Simulation summary

crystal  symmetry  system  method  remark  result  expt.
Li2ScAsS4  C2/m  -  HSE06  -  calculated smallest direct gap 2.581 eV  -
TiCo3O6  R3  -  PBE  doubtful: the gap is so narrow that the bands may be inverted  mean electron effective mass 3.11 m_e  -
Hg₂Ta₂O₇ pyrochlore  -  -  PBEsol  -  lowest optical phonon at the zone centre (negative if imaginary) 41.00 cm⁻¹  -
ZnGeAl  P4mm  -  PBEsol  -  calculated band gap 0.00 eV  -
HZO (HfZrO₄)  Cmmm  +2% uniaxial strain along [100]  PBEsol  without LO-TO splitting  highest zone-center phonon frequency 768 cm-1  -
Ni₂InSn  Fm3̄m  +2% biaxial strain in the (001) plane  SCAN  -  density of states within about 0.2 eV of the Fermi level 0.326 states/eV per atom; mean Fermi velocity 7.981 10⁵ m/s  -
TaW₃N₄  Amm2  -1% biaxial strain in the (001) plane  r2SCAN  -  calculated band gap 0.00 eV  -
YInAlN₃  I4mm  -  PET-OMAD-S (machine-learned potential)  -  volume 12.0 Å³/atom  -
ZrTiH2  Pmmm  -2% biaxial strain in the (010) plane  PBEsol  -  volume 11.0 Å³/atom  -
Ru11Rh  Pmm2  -  WC  -  density of states within about 0.4 eV of the Fermi level 0.878 states/eV per atom  -
WMo3S8  P-6m2  +1% biaxial strain in the (0001) plane  LDA  -  calculated band gap 0.68 eV  -
CaPbF4  R-3m  +2% biaxial strain in the (0001) plane  WC  -  energy relative to the unstrained cell 4.215 meV/atom; mean in-plane stress, positive in tension 2.242 GPa  -
AuIn  P3m1  -  PBE  -  density of states within about 0.2 eV of the Fermi level 0.411 states/eV per atom  -
V₂SeS  P6̄m2  -  PET-MAD-S 1.6 (machine-learned potential)  -  elastic constant C44 140.5 GPa; Poisson's ratio (Hill average) 0.218; longitudinal speed of sound in a polycrystal 6.534 km/s; transverse speed of sound in a polycrystal 3.922 km/s; elastic Debye temperature 532.0 K  -
bcc iron  Im3̄m  -  LDA  -  volume 10.4 Å³/atom  volume = 11.76 Å³/atom (298 K, diffraction)
FeCoNi  P3m1  -2% uniaxial strain along [0001]  PBEsol  -  mean transverse strain 0.534 %  -
Ta₆NbC₇  R3̄m  at 9 GPa  MACE-MPA-0 (machine-learned potential)  -  volume 11.0 Å³/atom  -
LaYAl2O6  R32  -2% uniaxial strain along [0001]  PET-MAD-S 1.6 (machine-learned potential)  -  energy relative to the unstrained cell 4.877 meV/atom; uniaxial stress, positive in tension -7.468 GPa  -
GaInO₃  P6₃/mmc  -  PBE  -  hole mass (harmonic mean over directions) 1.598 m_e  -
RuPdSi2  P21  -  LDA  doubtful: it includes the strain energy of another functional's geometry  formation energy -0.64 eV/atom  -
SiSn  Imm2  -  PBE  -  volume 28.1 Å³/atom  -
TiBiFe₂O₆  R3  +0.8% uniaxial strain along [1-100]  PBEsol  not the ground state  net magnetic moment 0.90 μB/atom  -
Bi₅Sb₃  R3m  -  PBE  -  lowest optical phonon at the zone centre (negative if imaginary) 27.31 cm⁻¹  -
CdFeTe₃O₈  C2  -  PBE+U  -  largest spin moment on one atom 3.750 μB  -
BAs  P63mc  on the lattice of BP  PBEsol  without LO-TO splitting  highest zone-center phonon frequency 854 cm-1  unstrained BAs (zinc blende, F-43m): highest zone-centre phonon = 697.7 cm⁻¹ (single crystal, Raman spectroscopy)
HfZrS₃Se  P3m1  +1.2% biaxial strain in the (0001) plane  PBE+D3(BJ)  -  strain normal to the (0001) plane -0.501 %  -
VTaO₄  I4₁md  +1% biaxial strain in the (001) plane  PBEsol  -  lattice constant a 6.693 Å; lattice constant c 5.893 Å; density 7.445 g/cm³; mean distance to the nearest neighbour 1.978 Å; shortest distance from V to its first shell of neighbours 1.978 Å; longest distance from V to its first shell of neighbours 2.011 Å  -
BaCaZr₂O₆  Cmmm  -  MACE-MPA-0 (machine-learned potential)  -  volume 14.7 Å³/atom  -
4H-silicon carbide  P6₃mc  +1.5% biaxial strain in the (0001) plane, other dimensions held  GW (G0W0 from PBE)  -  calculated band gap 3.03 eV  unstrained SiC (4H, P63mc): band gap = 3.2 eV (298 K)
VHfSe₂S₂  P3m1  -  rev-vdW-DF2  -  formation energy -1.14 eV/atom  -
WTiO₄  P2/c  -  r2SCAN  doubtful: it includes the strain energy of another functional's geometry  formation energy -2.65 eV/atom  -
ReSSe  -  free-standing 2D crystal, on the lattice of WSSe  LDA  -  density of states within about 0.2 eV of the Fermi level 1.041 states/eV per atom  -